Calculated properties

| compound | symmetry | system | functional | remark | result | measured |
|---|---|---|---|---|---|---|
| Th2HfSnC2 | P63/mmc | - | PBEsol | - | magnetic moment 0.00 μB per atom | - |
| Na2Si2O5 | P21/c | - | r2SCAN | - | bulk modulus 49 GPa | - |
| Ca15ScAsO48Se15 | No. 1 | - | r2SCANh | - | volume 13.9 Å³ per atom | - |
| AgMnTeO6 | C2 | - | r2SCAN+U | - | volume 11.9 Å³ per atom | - |
| Ba2Cu3Ag | Imm2 | - | r2SCAN | - | volume 25.9 Å³ per atom | - |
| GaZnMgS3Cl | No. 7 | - | r2SCAN+U, scaled to measurement | - | energy of Mn²⁺'s emission from r2SCAN+U 1.72 eV | - |
| Zr3HfScC4Sb | No. 186 | compare: mixture | BEEF-vdW | - | formation energy in BEEF-vdW -0.831 eV per atom; spread of the formation energy over BEEF-vdW's ensemble 0.187 eV per atom; spread of the energy above the mixture of its competing phases 23 meV per atom; share of the ensemble in which it lies below the mixture of its competing phases 3 % | - |
| PdCu5Au6 | P4/mmm | (001) surface | r2SCAN | - | surface energy 0.86 J/m² | - |
| Mg6Zn5In2Sb2O18F2 | I-4 | - | r2SCAN | - | Young's modulus 170 GPa | - |
| SnCdSbP | No. 9 | - | the study of doping limits (r2SCAN+rVV10, against HSE06's band edges) | - | n-type doping limit below the conduction-band bottom -0.28 eV; p-type doping limit above the valence-band top -0.08 eV | - |
| CrLiF6 | No. 2 | (01-1) face | r2SCAN+U+rVV10 | - | surface energy 0.18 J/m² | - |
| Ni5Pt3 | P2/m | (111) surface | r2SCAN | - | surface energy 1.81 J/m² | - |
| rhodonite (manganese metasilicate) | - | - | r2SCAN+U | the magnetic order is undecided | largest atomic moment 4.26 μB; magnetisation 0.20 T; lead of parallel spins over the best other order -6 meV per magnetic atom | - |
| NaKB2Te2O10 | No. 33 | - | HSE06 | - | computed band gap 4.31 eV | - |
| VAl38N39 | No. 8 | (001) face | r2SCAN | - | surface energy 2.09 J/m² | - |
| rutile germania | No. 136 | - | r2SCAN+rVV10, averaged at 300 K | - | mean hole mass 1.37 mₑ | - |
| Tl2ThTe3 | C2/m | (001) surface | r2SCAN+rVV10 | - | surface energy 0.30 J/m² | - |
| GaCa3N3 | No. 176 | - | r2SCAN | - | formation energy -0.96 eV per atom | - |
| Cr5Ge3 | No. 9 | (111) face | r2SCAN | - | surface energy 1.31 J/m² | - |
| AlCu9 | No. 59 | element: Al | r2SCAN | - | surface energy of the lowest termination of the easiest face 1.02 J/m² | - |
| Co2Mo2W3Sc4Li2Na | No. 123 | - | PBEsol | - | bulk modulus 61 GPa | - |
| Al2InBO6 | No. 62 | interstitial H atom | r2SCAN | may include the filling of a band | binding energy of one added H atom -2.23 eV | - |
| YTh2C6 | C2/c | - | r2SCAN | - | magnetic moment 0.00 μB per atom | - |
| MgCl2·2H2O | No. 12 | - | r2SCAN+rVV10 | - | computed band gap 6.09 eV | - |
| Pd7Te3 | C2/m | (001) surface | r2SCAN | perhaps lowered by a distortion | surface energy 0.44 J/m² | - |
| paracelsian (barium aluminosilicate) | - | - | r2SCAN | - | volume 14.4 Å³ per atom | volume 14.31 Å³/atom (diffraction) |
| NbAlO3 | No. 4 | interstitial H atom | the study of a defect (r2SCAN, against HSE06's band edges) | - | defect's formation energy in mid-gap, under the growth that favours it 1.95 eV | - |
| Bi5La3O8I4Cl4 | No. 35 | - | r2SCAN+rVV10 | - | magnetic moment 0.00 μB per atom | - |
| NaYbAlH2F4 | P321 | - | r2SCAN | - | formation energy -2.61 eV per atom | - |
| Bi3Sc4Sb | No. 221 | - | r2SCAN+rVV10 | - | shear modulus 38 GPa; Young's modulus 97 GPa | - |
| ZnGeTeO6 | No. 149 | - | HSE06 | - | computed least direct gap 4.24 eV; density 6.16 g/cm³; energy above competing phases -1 meV/atom | - |
| AlSr3O4F | No. 129 | (001) face | band alignment in G0W0 (on r2SCAN's bands) | - | ionisation energy by G0W0 at the most stable face 5.12 eV; electron affinity by G0W0 at the most stable face -0.54 eV | - |